DFT results

- In4GeS3 [I4/mmm, No. 139], +2% strain along the [100] axis, no transverse cell relaxation: DFT-PBEsol (remark: without LO-TO splitting) top zone-centre optical mode 209 cm⁻¹
- AlYGaSn [Pmmm, No. 47]: DFT-PBEsol (remark: without LO-TO splitting) top zone-centre optical mode 247 cm⁻¹
- ordered In0.25Ga0.75As [Pmm2, No. 25], (010) in-plane biaxial strain of -0.5%: PET-OMAD-S (machine-learned potential) (remark: without LO-TO splitting) top zone-centre optical mode 257 cm⁻¹
- HfZr3Se6Te2 [P3m1], +1.5% biaxial strain in the (0001) plane: rVV10 (remark: without LO-TO splitting) top zone-centre optical mode 232 cm⁻¹
- CsAuF6 [R-3m, No. 166], (0001) in-plane biaxial strain of -0.5%: DFT-HSE06 (remark: without LO-TO splitting) top zone-centre optical mode 642 cm⁻¹ [measured: unstrained CsAuF6 (R-3): highest zone-centre phonon = 640 cm⁻¹ (powder, infrared absorption)]
- ordered ZnSn0.5Si0.5O3 [R3, No. 146]: DFT-PBEsol (remark: without LO-TO splitting) top zone-centre optical mode 683 cm⁻¹
- Pb5Se4Te [C2/m]: DFT-HSE06 (remark: without LO-TO splitting) top zone-centre optical mode 134 cm⁻¹
- B3AlSb3As [Amm2, No. 38], under 1.5 GPa pressure: SevenNet-l3i5 (machine-learned potential) (remark: without LO-TO splitting) top zone-centre optical mode 643 cm⁻¹
- InGa3Sb2As2 [R3m]: DFT-r2SCAN (remark: without LO-TO splitting) top zone-centre optical mode 256 cm⁻¹
- h-BN, (0001) in-plane biaxial strain of +1.2%: r²SCAN+rVV10 (remark: without LO-TO splitting) top zone-centre optical mode 1297 cm⁻¹ [measured: unstrained BN (hexagonal, P63/mmc): highest zone-centre phonon = 1370 cm⁻¹ (Lorentz oscillator parameters from literature infrared data)]
- LaBr2 [R3m, No. 160]: vdW-DF-cx (remark: without LO-TO splitting) top zone-centre optical mode 191 cm⁻¹
- BiSe2 [Ibam, No. 72]: DFT-PBEsol (remark: without LO-TO splitting) top zone-centre optical mode 160 cm⁻¹
- TaTi2MoP4 [Pmm2]: PET-OMat-S (machine-learned potential) (remark: without LO-TO splitting) top zone-centre optical mode 395 cm⁻¹
- Zr6Cr3CuIr2 [Cmmm, No. 65]: DFT-PBEsol (remark: without LO-TO splitting) top zone-centre optical mode 235 cm⁻¹
- Sr6SnGeNF [F-43m, No. 216], lattice fixed to that of Sr6SnPbNF: SevenNet-0+D3(BJ) (machine-learned potential) (remark: without LO-TO splitting) top zone-centre optical mode 343 cm⁻¹
- ordered Ga0.2Al0.8As0.8P0.2 [I-4m2, No. 119]: DFT-PBEsol (remark: without LO-TO splitting) top zone-centre optical mode 426 cm⁻¹
- RbSbCl3F [P1, No. 1]: DFT-r2SCAN (remark: without LO-TO splitting) top zone-centre optical mode 524 cm⁻¹
- YCuHfS4 [Imma, No. 74]: PET-OMAD-S (machine-learned potential) (remark: without LO-TO splitting) top zone-centre optical mode 352 cm⁻¹
- Y3NiAl5 [P-62m, No. 189]: DFT-HSE06 (remark: without LO-TO splitting) top zone-centre optical mode 321 cm⁻¹
- beta-cristobalite SiO2 [I-42d], +4.5% shear strain between [110] and [001]: PET-OMat-S+D3(BJ) (machine-learned potential) (remark: without LO-TO splitting) top zone-centre optical mode 1085 cm⁻¹ [measured: unstrained SiO2 (P42/mnm): highest zone-centre phonon = 966.2 cm⁻¹ (Raman)]
- Zn3SnS2Se2 [Cmmm, No. 65]: DFT-r2SCAN (remark: without LO-TO splitting) top zone-centre optical mode 248 cm⁻¹
- Sn2Si3C3 [Pm]: PET-OMat-S (machine-learned potential) (remark: without LO-TO splitting) top zone-centre optical mode 949 cm⁻¹
- hexagonal MoP: PET-OMat-S (machine-learned potential) (remark: without LO-TO splitting) top zone-centre optical mode 403 cm⁻¹ [measured: highest zone-centre phonon = 409 cm⁻¹ (single crystal, Raman at room temperature)]
- LaCoSi [P4/nmm, No. 129]: DFT-r2SCAN (remark: without LO-TO splitting) top zone-centre optical mode 351 cm⁻¹